DFT results

Crystal	Space group	Case	Functional	Calculated energy gap [eV]	measured
ZrPtPdZn	No. 44	-	HSEsol	0.00	-
NbRu3Si4	No. 146	-	r²SCAN+SOC	0.00	-
ordered Rb0.5K0.5CdAs	No. 164	-	hybrid DFT (HSE06)	0.49	-
γ''-NbNi3	No. 139	under uniaxial strain of +1% in the [001] direction	hybrid DFT (HSE06)	0.00	-
ScGa4AlSb6	No. 156	-	DFT (PBEsol)	0.34	-
SnO2	No. 82	-	vdW-DF3-opt1	2.32	SnO2 (P42/mnm): band gap 3.6 eV (300 K, optical)
Pb2CdSnSe4	R-3m	-	B3LYP	1.05	-
C54 TiGe2	No. 70	biaxially strained by -1% in the (100) plane	r²SCAN+D3(BJ)-ATM	0.00	unstrained TiGe2 (Fddd): band gap 0 eV (metallic, no gap)
ordered Mg0.75Zn0.25Te	No. 215	-	DD-RSH-CAM	3.10	-
AgCoB	No. 129	-	DFT (PBEsol)	0.00	-
half-Heusler TiCoSb	-	biaxially strained by +1.6% in the (001) plane	PBE0	2.07	-
MgLa2O4	No. 74	-	BEEF-vdW	3.26	-
hexagonal perovskite Ba5Ta4O15	-	under uniaxial strain of +1.6% in the [1-100] direction	hybrid DFT (HSE06)	4.61	unstrained Ba5Ta4O15 (P-3m1): band gap 4.5 eV (powder, diffuse reflectance)
Hf3Al2B4	No. 155	-	OFR2	0.00	-
KZnHgGaSe4	No. 82	-	M08-HX	3.41	-
Cs2TiSe3	No. 63	under biaxial strain of +2% in the (010) plane, other dimensions fixed	RS-DDH	2.50	-
Y2S2Te	No. 71	-	DFT (LDA)	1.72	-
ordered Hg0.25Zn0.75Se0.25Te0.25S0.5	No. 25	-	hybrid DFT (HSE06)	0.94	-
Ca4MgSe5	R-3m	-	hybrid DFT (HSE06)	3.03	-
K2NiF4-type Sr2TiO4	-	biaxially strained by +1% in the (110) plane	hybrid DFT (HSE06)	3.53	unstrained Sr2TiO4 (I4/mmm): band gap 3.52 eV (powder, 295 K, diffuse reflectance)
RbLiCdS2	No. 119	-	hybrid DFT (HSE06)	3.05	-
zinc-blende BeS	F-43m	-1.5% biaxial strain in the (111) plane, other dimensions held	QSGW	4.85	unstrained BeS (F-43m): band gap 5.5 eV
Tl3In2Cl2Br3	No. 8	-	RS-DDH	3.15	-
CaNaSCl	No. 160	-	hybrid DFT (HSE06)	4.27	-